| compound | space group | case | experiment | method | calculated band gap [eV] |
|---|---|---|---|---|---|
| CaF2-type NiSi2 | - | - | - | revPBE | 0.00 |
| tetragonal HfO4Ti | P-421m | (100) face, film 4.7 angstroms in thickness | HfO4Ti (orthorhombic, Pbcn): optical gap = 3.42 eV (film, annealed, indirect allowed transition, XPS Hf:Ti 0.38:0.62, optical absorption) | GGA-PBEsol | 3.64 |
| PdTe2 | P-3m1 | (10-10) surface, 10.6 Å film | bulk PdTe2 (P-3m1): band gap = 0 eV (a metal, no gap) | RPBE | 0.00 |
| orthorhombic LiORb | Pnma | - | - | PBEsol+D3(BJ) | 2.44 |